DFT results

HSE06 run on BaLaNO (R3m) finished: unit-cell parameter a = 3.795 Å, unit-cell parameter c = 19.03 Å, ρ = 6.426 g/cm³, ⟨d_NN⟩ = 2.602 Å, shortest O–neighbor distance in the first coordination shell = 2.710 Å, longest O bond length in the first coordination shell = 2.724 Å
HSE06 run on Br2Cl4K2Mn (I4/mmm), biaxial ε_∥ = +2.4%, (001) plane finished: unit-cell parameter a = 7.273 Å, unit-cell parameter c = 9.879 Å, ρ = 2.763 g/cm³, ⟨d_NN⟩ = 2.606 Å, shortest K–neighbor distance in the first coordination shell = 3.578 Å, longest K bond length in the first coordination shell = 3.636 Å
HSE06 run on ordered MgSnP1.5As0.5 (C2) finished: unit-cell parameter a = 13.01 Å, unit cell dimension b = 5.926 Å, unit-cell parameter c = 5.962 Å, ρ = 3.683 g/cm³, ⟨d_NN⟩ = 2.534 Å, conventional unit-cell parameter β = 117.1 deg
HSE06 run on Rb2NaP (P63/mmc), +0.75% biaxial strain in the (0001) plane finished: unit-cell parameter a = 5.334 Å, unit-cell parameter c = 11.18 Å, ρ = 2.712 g/cm³, ⟨d_NN⟩ = 3.323 Å, shortest Rb–neighbor distance in the first coordination shell = 3.566 Å, longest Rb bond length in the first coordination shell = 3.791 Å
r2SCAN run on epsilon-tricobalt nitride, +1.5% uniaxial deformation along [0001] finished: unit-cell parameter a = 4.510 Å, unit-cell parameter c = 4.340 Å, ρ = 8.289 g/cm³, ⟨d_NN⟩ = 1.870 Å, shortest Co–neighbor distance in the first coordination shell = 1.870 Å, longest Co bond length in the first coordination shell = 1.870 Å [measured: unstrained Co3N (hexagonal close-packed): density 7.92 g/cm³]
HSE06 run on SiGe (P3m1), at 4.5 GPa finished: unit-cell parameter a = 3.857 Å, unit-cell parameter c = 15.82 Å, ρ = 4.103 g/cm³, ⟨d_NN⟩ = 2.364 Å, shortest Ge–neighbor distance in the first coordination shell = 2.363 Å, longest Ge bond length in the first coordination shell = 2.379 Å
r2SCAN run on NbAuLi (Cmme), at 3 GPa finished: unit-cell parameter a = 3.997 Å, unit cell dimension b = 3.985 Å, unit-cell parameter c = 12.09 Å, ρ = 10.24 g/cm³, ⟨d_NN⟩ = 2.697 Å, shortest Nb–neighbor distance in the first coordination shell = 2.822 Å
PBEsol run on ErPdSb (F-43m) finished: unit-cell parameter a = 6.515 Å, ρ = 9.498 g/cm³, ⟨d_NN⟩ = 2.821 Å, average bond length from Sb to its 4 closest atoms = 2.821 Å [measured: a = 6.472 Å (single crystal, single-crystal X-ray diffraction)]
HSE06 run on BaCa2MgO8Si2 (P-3) finished: unit-cell parameter a = 5.432 Å, unit-cell parameter c = 6.804 Å, ρ = 4.068 g/cm³, ⟨d_NN⟩ = 1.831 Å [measured: a = 5.427, c = 6.795 Å (powder, X-ray and neutron Rietveld)]
r2SCAN run on Ga3PSb2 (P3m1) finished: unit-cell parameter a = 4.183 Å, unit-cell parameter c = 10.26 Å, ρ = 5.168 g/cm³, ⟨d_NN⟩ = 2.504 Å
PBEsol run on strontium peroxide (C2/c), under 7.5 GPa finished: unit-cell parameter a = 7.288 Å, unit cell dimension b = 3.452 Å, unit-cell parameter c = 7.302 Å, ρ = 5.188 g/cm³, ⟨d_NN⟩ = 1.810 Å, shortest O–neighbor distance in the first coordination shell = 1.476 Å [measured: SrO2 (tetragonal, I4/mmm) at ambient pressure: density 4.71 g/cm³ (X-ray density)]
r2SCAN run on GaGeIr2Sr2 (P4mm) finished: unit-cell parameter a = 4.299 Å, unit-cell parameter c = 7.580 Å, ρ = 8.323 g/cm³, ⟨d_NN⟩ = 2.735 Å
HSE06 run on STO (R-3c) finished: unit-cell parameter a = 5.512 Å, unit-cell parameter c = 13.50 Å, ρ = 5.147 g/cm³, ⟨d_NN⟩ = 2.098 Å [measured: SrTiO3 (Pm-3m): density 5.13 g/cm³ (specific gravity)]
r2SCAN run on Sr2Ag2AsPO8 (Amm2) finished: unit-cell parameter a = 7.177 Å, unit cell dimension b = 5.983 Å, unit-cell parameter c = 9.539 Å, ρ = 5.066 g/cm³, ⟨d_NN⟩ = 1.843 Å, average bond length from Ag to its 2 closest atoms = 2.344 Å
r2SCAN run on half-Heusler AlGeLi finished: unit-cell parameter a = 5.969 Å, ρ = 3.327 g/cm³, ⟨d_NN⟩ = 2.585 Å [measured: a = 5.977 Å (MgAgAs type)]
HSE06 run on hexagonal cadmium telluride, biaxial ε_∥ = +1%, (11-20) plane finished: unit-cell parameter a = 4.661 Å, unit-cell parameter c = 7.674 Å, ρ = 5.575 g/cm³, ⟨d_NN⟩ = 2.848 Å, shortest Cd–neighbor distance in the first coordination shell = 2.848 Å, longest Cd bond length in the first coordination shell = 2.862 Å [measured: unstrained CdTe (wurtzite, P63mc): a = 4.57, c = 7.47 Å (298 K), density 5.9 g/cm³ (300 K)]
r2SCAN run on PbS4Sn2Zn (Cm), biaxial ε_∥ = +1.5%, (100) plane finished: unit-cell parameter a = 15.24 Å, unit cell dimension b = 4.030 Å, unit-cell parameter c = 7.000 Å, ρ = 5.093 g/cm³, ⟨d_NN⟩ = 2.487 Å, shortest Pb–neighbor distance in the first coordination shell = 2.734 Å
r2SCAN run on GaIn2SeTe2 (P-3m1), biaxial ε_∥ = -1.5%, (11-20) plane finished: unit-cell parameter a = 4.204 Å, unit-cell parameter c = 10.22 Å, ρ = 6.630 g/cm³, ⟨d_NN⟩ = 2.918 Å, shortest In–neighbor distance in the first coordination shell = 2.907 Å, longest In bond length in the first coordination shell = 3.045 Å
r2SCAN run on manganese metal (R-3m), biaxial ε_∥ = +2%, (0001) plane finished: unit-cell parameter a = 2.506 Å, unit-cell parameter c = 17.69 Å, ρ = 8.533 g/cm³, ⟨d_NN⟩ = 2.436 Å, shortest Mn–neighbor distance in the first coordination shell = 2.436 Å, longest Mn bond length in the first coordination shell = 2.506 Å [measured: unstrained Mn (I-43m): density 7.43 g/cm³]
r2SCAN run on epsilon1-copper germanide (Pmmn), biaxial ε_∥ = +1%, (010) plane finished: unit-cell parameter a = 4.220 Å, unit cell dimension b = 5.179 Å, unit-cell parameter c = 4.567 Å, ρ = 8.760 g/cm³, ⟨d_NN⟩ = 2.581 Å, shortest Ge–neighbor distance in the first coordination shell = 2.581 Å [measured: Cu3Ge (Pmmn): a = 4.2 Å (on the paper's own axes)]
r2SCAN run on Al2GaV3Zn6 (C2/m), under 8 GPa finished: unit-cell parameter a = 9.225 Å, unit cell dimension b = 5.231 Å, unit-cell parameter c = 6.469 Å, ρ = 7.117 g/cm³, ⟨d_NN⟩ = 2.609 Å, shortest Ga–neighbor distance in the first coordination shell = 2.605 Å
r2SCAN run on ordered Mg0.25Zn0.75O (P-43m) finished: unit-cell parameter a = 4.553 Å, ρ = 5.005 g/cm³, ⟨d_NN⟩ = 1.966 Å
HSE06+D3 run on SSeSi (C2/m), under 3 GPa finished: unit-cell parameter a = 10.80 Å, unit cell dimension b = 5.588 Å, unit-cell parameter c = 5.288 Å, ρ = 3.316 g/cm³, ⟨d_NN⟩ = 2.164 Å, shortest Si–neighbor distance in the first coordination shell = 2.118 Å [measured: SSeSi (phase not stated) at ambient pressure: density 2.67 g/cm³ (orthorhombic, shock-synthesised, X-ray density)]
r2SCAN+D3(BJ) run on MoS8TiV2 (Pmm2) finished: unit-cell parameter a = 3.202 Å, unit cell dimension b = 11.96 Å, unit-cell parameter c = 5.580 Å, ρ = 3.902 g/cm³, ⟨d_NN⟩ = 2.366 Å
r2SCAN+D3(BJ) run on AsBGaN (P-6m2), biaxial ε_∥ = +0.5%, (0001) plane finished: unit-cell parameter a = 3.292 Å, unit-cell parameter c = 6.908 Å, ρ = 4.340 g/cm³, ⟨d_NN⟩ = 1.901 Å, shortest B–neighbor distance in the first coordination shell = 1.901 Å, longest B bond length in the first coordination shell = 1.901 Å
r2SCAN run on AuNi (P4/nmm) finished: unit-cell parameter a = 2.834 Å, ρ = 15.05 g/cm³, ⟨d_NN⟩ = 2.530 Å, shortest Ni–neighbor distance in the first coordination shell = 2.392 Å
r2SCAN run on MgYIr2Ga2 (P-3m1), -2% biaxial strain in the (0001) plane finished: unit-cell parameter a = 4.230 Å, unit-cell parameter c = 6.657 Å, ρ = 10.26 g/cm³, ⟨d_NN⟩ = 2.603 Å, shortest Ir–neighbor distance in the first coordination shell = 2.461 Å, longest Ir bond length in the first coordination shell = 2.705 Å
HSE06 run on Ba6Se3TeS2 (C2/m) finished: unit-cell parameter a = 14.79 Å, unit cell dimension b = 6.659 Å, unit-cell parameter c = 9.369 Å, ρ = 4.750 g/cm³, ⟨d_NN⟩ = 3.241 Å, conventional unit-cell parameter β = 108.4 deg
r2SCAN run on Al2InP3 (Imm2), under 3 GPa finished: unit-cell parameter a = 3.919 Å, unit cell dimension b = 11.76 Å, unit-cell parameter c = 5.550 Å, ρ = 3.398 g/cm³, ⟨d_NN⟩ = 2.366 Å, shortest Al–neighbor distance in the first coordination shell = 2.335 Å
r2SCAN+D3(BJ) run on Hf2SSe5Sn (P3m1) finished: unit-cell parameter a = 3.754 Å, unit-cell parameter c = 18.54 Å, ρ = 6.624 g/cm³, ⟨d_NN⟩ = 2.652 Å, shortest Sn–neighbor distance in the first coordination shell = 2.691 Å, longest Sn bond length in the first coordination shell = 2.691 Å
r2SCAN run on CuInO6Si2 (R32) finished: unit-cell parameter a = 4.963 Å, unit-cell parameter c = 12.32 Å, ρ = 6.264 g/cm³, ⟨d_NN⟩ = 1.859 Å
r2SCAN run on ordered Ba0.25Ca0.75Te (P4/mmm) finished: unit-cell parameter a = 4.675 Å, unit-cell parameter c = 13.09 Å, ρ = 4.458 g/cm³, ⟨d_NN⟩ = 3.190 Å